With HSE06@PBE, we obtain for BeZnO2 (I-42d) a calculated lowest direct bandgap of 4.438 eV.

With HSE06@PBE, we obtain for the (11-20) surface of SiSn (P3m1) (8.5 Å film, hydrogen-capped) a calculated lowest direct bandgap of 1.774 eV.

Calculations on the (11-20) surface of wurtzite aluminum nitride (P63mc) (6.3 Å thick layer) with PBE0@PBE yield a calculated lowest direct bandgap of 4.713 eV. Experimentally, bulk AlN (P63mc) has a band gap of 6.3 eV (direct).

With PBEsol+D3(BJ), we obtain for the (1 0 0) surface of ordered CdSe0.6Te0.4 (Imm2) (9.0 Å thick layer) a calculated lowest direct bandgap of 1.473 eV. Experiment gives CdSe0.6Te0.4 (hexagonal, P63mc) a band gap of 1.55 eV (film, optical absorption).

With PBE+D3(BJ), we obtain for a free-standing 2D crystal of Janus SnSSe (P3m1) (thickness of 3 layers) a calculated lowest direct bandgap of 1.017 eV.

With HSE06@PBE, we obtain for a free-standing 2D crystal of ordered Zr0.75Hf0.25Se2 (Pmm2) (thickness of 2 layers) a calculated lowest direct bandgap of 1.690 eV.

Calculations on the (1 1 0) surface of Pb6S3SeTe2 (P2/m) (3.8 Å thick layer) with PBE0@PBE yield a calculated lowest direct bandgap of 1.681 eV.

Calculations on the (11-20) surface of aluminum monoxycarbide (P-6m2) (6.9 Å thick layer) with HSEsol yield a calculated lowest direct bandgap of 3.540 eV.